{"compound": "tetragonal LiAu₃Y₄", "space_group": "P4/mmm", "method": "GGA-PBEsol", "bulk modulus B_0 [GPa]": 65}
{"compound": "tetragonal GaAgO₂", "space_group": "I4̄2d", "method": "PET-OMAD-S (machine-learned potential)", "remark": "doubtful: the cell is unstable against strain in DFT", "bulk modulus B_0 [GPa]": 112, "lab value": "GaAgO2 (3-layer polytype, R-3m): bulk modulus = 169 GPa (powder, synchrotron XRD to 9.7 GPa)"}